DFT results

PBE+D3(BJ) gives InGa₃Se₄ [Cm] a length of lattice vector a of 16.27 Å, a unit-cell edge length b of 3.838 Å, a unit cell dimension c of 6.655 Å and an angle β between the conventional lattice vectors a and c of 98.01 degrees.
PBE+D3(BJ) predicts that V₂TaAsS₆ [Cm] has a length of lattice vector a of 5.611 Å, a unit-cell edge length b of 9.877 Å, a unit cell dimension c of 6.955 Å, a crystal density of 4.897 g cm⁻³, an avg. NN distance r_NN of 2.273 Å and an angle β between the conventional lattice vectors a and c of 104.6 degrees.
DFT (PBEsol) gives Cu₂HgSiSe₄ [I4̄] a length of lattice vector a of 5.629 Å and a unit cell dimension c of 11.27 Å.
DFT (PBEsol) predicts that NbSiAs [P4/nmm] has a length of lattice vector a of 3.476 Å and a unit cell dimension c of 7.877 Å. In experiments on it, a = 3.491, c = 7.899 Å (diffraction).